Computed values

## BiInSe₃, two-dimensional crystal
DFT (LDA) results
remark: doubtful
E_vac − E_VBM: 5.9 eV

## Li2SrTa2S7 (I4/mmm), at 8 GPa
DFT (LDA) results
remark: doubtful: the average over energy may be far from the value at the Fermi level itself, and can even change the other way
electronic DOS in a window of about ±0.4 eV centered on the Fermi energy: 0.160 states/eV per atom

## Ba3Mg2Ta3Sb10 (Amm2), on the lattice of Ba3Mg2Zr3Sb10
DFT-PBE results
mean nearest-neighbour distance: 2.997 Å
mean first-shell distance at the Ta site: 3.224 Å

## rock-salt ScSb
DFT-PBEsol results
electronic DOS in a window of about ±0.2 eV centered on the Fermi energy: 0.185 states/eV per atom
mean Fermi velocity ⟨vF⟩: 6.805 10⁵ m/s

## TiTaNbC₃ (P3̄m1), at 8 GPa
SCAN results
electronic DOS in a window of about ±0.4 eV centered on the Fermi energy: 0.291 states/eV per atom

## AlSb (F4̄3m), -2% uniaxial strain along [111]
DFT-PBE results
strain-induced change in total energy: 3.383 meV/atom
tension-positive uniaxial stress: -1.773 GPa

## TiNiSi₄ (P2/c)
DFT-PBEsol results
E_form: -0.4 eV/atom

## TiRuC (P6̄2m)
PET-MAD-S 1.6 (machine-learned potential) results
bulk modulus B0: 265 GPa

## Sr2HfPbO6 (Fm-3m)
DFT (r2SCAN) results
E_form: -2.7 eV/atom

## In₃Ga₂P₃As₂ (Imm2), -0.5% biaxial strain in the (001) plane
DFT-PBEsol results
cell length a: 4.058 Å
unit-cell edge length b: 4.069 Å
cell parameter along the c axis: 29.20 Å
mass density: 5.006 g/cm3
mean nearest-neighbour distance: 2.471 Å
minimum distance from In to its nearest neighbors: 2.532 Å

## YGa₂AlN₄ (Pm)
DFT-PBE results
remark: doubtful: it includes the strain energy of another functional's geometry
E_form: -0.8 eV/atom

## ScCu₂InO₄ (C2/m), +3.6% biaxial strain in the (100) plane
DFT-PBEsol results
computed band-gap energy: 1.1 eV

## LaYLu₂O₆ (R32)
vdW-DF-C09 results
CBM effective mass: 0.51 m0

## Mg₃Cu₃As₄ (P4̄3m)
PET-OMAD-S (machine-learned potential) results
lowest Γ-point phonon frequency excluding acoustic modes (imaginary reported as negative): 27.15 cm⁻¹

## Sr₂ZrTiO₆ (P4/mbm)
DFT-PBEsol results
mass density: 5.351 g/cm3
mean nearest-neighbour distance: 2.113 Å
cell length a: 5.617 Å
cell parameter along the c axis: 8.071 Å

## MoSn₃S₈ (R3̄m)
MACE-MPA-0 (machine-learned potential) results
bulk modulus B0: 34 GPa

## RhAg₄ (I4/m)
DFT-PBEsol results
electronic DOS in a window of about ±0.4 eV centered on the Fermi energy: 0.569 states/eV per atom

## Ti₂HfCN₂ (P3m1)
hybrid DFT (HSE06) results
computed band-gap energy: 0.0 eV

## KYS₂ (R3̄m), +3% biaxial strain in the (0001) plane, other dimensions held
DFT-PBE results
remark: without LO-TO splitting
highest phonon wavenumber at q = 0 (without LO–TO splitting): 247 cm⁻¹

## WSiC2 (P3m1), P3m1 order with 38% unlike pairs
DFT-PBEsol results
E_form: 0.3 eV/atom

## Ruddlesden–Popper Li₂SrNb₂O₇ (I4/mmm)
HSE06@PBE results
computed smallest direct gap: 3.940 eV

## Si4GeSn3 (Cmm2), -0.8% biaxial strain in the (001) plane
DFT-PBEsol results
cell volume per atom: 25 Å³ per atom

## Ag₂PdSn (Pm)
DFT (r2SCAN) results
cell volume per atom: 18 Å³ per atom

## Ga₃AlN₂P₂ (Cm)
DFT-PBEsol results
cell length a: 11.82 Å
unit-cell edge length b: 3.505 Å
cell parameter along the c axis: 6.071 Å
mass density: 4.371 g/cm3
mean nearest-neighbour distance: 2.047 Å
β (conventional cell): 99.89 deg

## SnGe₂S₃ (P3m1)
DFT-PBEsol results
elastic stiffness c44: 42.66 GPa
polycrystalline P-wave velocity: 4.401 km/s
isotropic aggregate VS: 2.547 km/s
θD from the mean sound velocity: 307.0 K

## ScLaO₃ (R3c)
hybrid DFT (HSE06) results
computed band-gap energy: 5.9 eV
expt.: ScLaO3 (Pnma): band gap 6.0 eV (onset of optical conductivity)

## Fe6PtNi (P4/mmm), -0.75% biaxial strain in the (110) plane
DFT-PBEsol results
cell volume per atom: 12 Å³ per atom

## W₂MoO₉ (Cmmm), at 5 GPa
DFT-PBE results
computed band-gap energy: 0.3 eV

## Pb₂TiTaO₆ (P4/mmm), -0.8% uniaxial strain along [110]
DFT-PBE results
average transverse strain: 0.298 %

## IrPt₃Si₄ (Pm)
DFT-PBE results
cell volume per atom: 15 Å³ per atom

## In2AlAsSb2 (P3m1), at 2 GPa
DFT-PBE results
cell volume per atom: 31 Å³ per atom

## NiPd (P3̄m1)
DFT-PBE results
electronic DOS in a window of about ±0.2 eV centered on the Fermi energy: 1.677 states/eV per atom
spin polarization near the Fermi level: -58.30 %
largest on-site spin moment: 0.762 μ_B